Simulation summary

GW (G₀W₀@r2SCAN) run on NaCl-type potassium bromide, (001)-oriented surface, 9.8 Å thick film (remark: doubtful) finished: calculated lowest direct band-gap energy E_dir = 7.561 eV [measured: bulk KBr (Fm-3m): band gap 7.4 eV]